Simulation summary

crystal; symmetry; case; method; remark; result; experiment
Ag5Hg4P8Cl5; C2/m; neutral V_P defect (next to 1 Ag, 2 Hg and 1 P), vs. pure elements, 44 atoms/cell; DFT-PBEsol; -; formation energy 2.25 eV; -
Sc3Ir2NiSn3; P31m; neutral Sc_Ir defect, vs. pure elements, 27 atoms/cell; AM05; doubtful: it includes the strain energy of another functional's geometry; formation energy 1.78 eV; -
Y3CuGa2Al3; P-62m; (10-10) surface, 17.9 Å film; DFT (r2SCAN); -; work function 3.23 eV; -
Sc4Ag2ZnGa; R-3m; -; DFT (r2SCAN); -; density of states within about 0.2 eV of the Fermi level 0.685 states/eV per atom; -
(0001) Rh3Pt surface; P6_3/mmc; 4.4-Å-thick slab; DFT (r2SCAN); -; "mean distance to the nearest neighbour 2.647 Å; distance between the film's outermost nuclei 2.312 Å; shortest distance between two atoms 2.625 Å"; -
Sr2Mg3GaSn4; P-4m2; neutral Ga_Sn defect (site 2 of 3), vs. pure elements, 30 atoms/cell; DFT-PBEsol; doubtful; formation energy 0.25 eV; -
VNbMo2O10; P4mm; neutral Nb interstitial, 28-atom cell, from the pure elements; hybrid DFT (HSE06); doubtful: it includes the strain energy of another functional's geometry; formation energy -0.96 eV; -
Cu2ZnGeTe4; I-42m; Ga substituting for Ge, 1 in 5; DFT (r2SCAN); -; "lattice constant a 6.017 Å; lattice constant c 11.98 Å; mean distance from the doped site to its 4 nearest neighbours 2.636 Å; change in volume per atom -0.487 %"; -
Hf2TiSe6; -; 2D sheet; hybrid DFT (HSE06); -; electron affinity 5.01 eV; -
(10-10) NbCrP surface; P-62m; 11.0-Å-thick slab; DFT-PBEsol; -; "density of states within about 0.2 eV of the Fermi level 0.736 states/eV per atom; spin polarisation near the Fermi level -16.42 %; largest spin moment on one atom 0.870 μB"; -
Sb4ScBi3Se6Te6; Pm; -; HSE06+D3; -; theoretical band gap 0.80 eV; -
ZrPtSi; P6_3mc; -; PET-MAD-S 1.6 (machine-learned potential); -; volume 17.1 Å³ per atom; ZrPtSi (Pnma): volume = 16.17 Å³/atom (295 K, diffraction)